Computed values

[BLYP] C8Hf2Nb3Ta3 [C2/m, monoclinic]: density of states within about 0.4 eV of the Fermi energy = 0.331 states/eV per atom
[MACE-MPA-0 (machine-learned potential)] AgBa2O4 [I4/mmm, tetragonal], (100) surface plane, 10.3 Å film: E_surf = 0.8 J/m^2
[PET-OMat-S (machine-learned potential)] IrLaNi2 [R3m, rhombohedral]: bulk modulus B = 99 GPa
[DFT (PBEsol)] NiAs-type AlAs [P63/mmc], Ni substituting for Al, 1 in 18: density of states within about 0.4 eV of the Fermi energy = 0.269 states/eV per atom
[DFT (r2SCAN)] As5Ca8S [I-4, tetragonal], substitutional Sb on the As site (site 2 of 2), 1 in 10: substitution energy E_sub = 0.6 eV
[hybrid DFT (HSE06)] INZn2 [Pnma, orthorhombic]: a-axis length = 6.376 Å, lattice constant b = 6.264 Å, unit-cell parameter c = 8.036 Å, theoretical density = 5.623 g/cm^3, mean nearest-neighbor separation = 2.174 Å, minimum interatomic distance = 1.899 Å [measured: a = 6.359 Å (X-ray diffraction, on the paper's own axes)]
[DFT-LDA] TlCdCl3 [Imma], Hg substituting for Tl, 1 in 6: net magnetic moment of the simulation cell (spin only) = 0.948 μ_B, maximum local spin moment = 0.318 μ_B
[DFT (PBEsol)] BaCa2Ga2Zn2 [R-3m, rhombohedral]: a-axis length = 4.546 Å, unit-cell parameter c = 30.45 Å